| formula | symmetry | functional | atomic volume [A^3/atom] | experimental value |
|---|---|---|---|---|
| orthorhombic Ba2InO2N | Cmc2_1, orthorhombic | r2SCAN+rVV10 | 18 | - |
| K2Tl4Cu3Cl10 | Pmm2 | r2SCAN | 26 | - |
| cubic antiperovskite Rb3OBr | - | r2SCAN+rVV10 | 32 | - |
| monoclinic Cs2GeSe3 | C2/m, monoclinic | r2SCAN | 39 | - |
| cubic ScPd | Pm-3m, cubic | PBE | 18 | volume = 17.69 Å³/atom (diffraction) |
| trigonal YCuTe2 | P3m1, trigonal | r2SCAN | 28 | - |
| tetragonal magnesium nickel hydride | I-42m, tetragonal | r2SCAN+rVV10 | 10 | Mg2NiH4 (C2/m): volume = 9.81 Å³/atom (diffraction) |
| orthorhombic RaBaTi2Se6 | Pmc2_1, orthorhombic | r2SCAN | 27 | - |
| hexagonal TiPdSn | P6_3/mmc, hexagonal | r2SCAN | 18 | - |
| tetragonal KMnTe2 | I-4m2, tetragonal | PBE | 34 | - |
| tetragonal SrAg2As2 | I4/mmm, tetragonal | r2SCAN | 22 | - |
| trigonal Se | P3121 | PBE | 30 | volume = 27.10 Å³/atom (diffraction) |
| Ca3SnS4 | Pmn21 | r2SCAN | 24 | - |
| monoclinic thulium(III) hydroxide | Cc, monoclinic | optB86b-vdW | 9 | - |
| Be2NiO4 | R-3m | r2SCAN+rVV10 | 9 | - |
| trigonal BiMnTaO6 | P-31c, trigonal | r2SCAN+U | 13 | - |